First-principles data

With GFN1-xTB (tight binding), we obtain for InAl2PAs2 (space group I-4m2, no. 119) a Hill-averaged shear modulus G_H of 16.49 GPa, an E_Hill of 45.59 GPa, an elastic constant C11 of 99.44 GPa, an elastic constant C12 of 41.21 GPa, an elastic constant C13 of 54.97 GPa and an elastic constant C33 of 81.44 GPa.
With DD-RSH-CAM, we obtain for KLiSnS2 (space group C2/m, no. 12) (pressurized to 3 GPa) a computed E_gap of 3.14 eV.
Calculations on ZrSnSe3Te (space group P3m1, no. 156) with DFT (LDA) yield an atomic volume of 25.5 Å3/atom.
Calculations on orthorhombic germanium(II) selenide (-0.5% isotropic strain within the (001) plane) with DFT (LDA) yield a computed minimum direct energy gap of 0.785 eV. Measurements on unstrained GeSe (Pnma) find a smallest direct gap of 1.15 eV (single crystal, room-temperature absorption).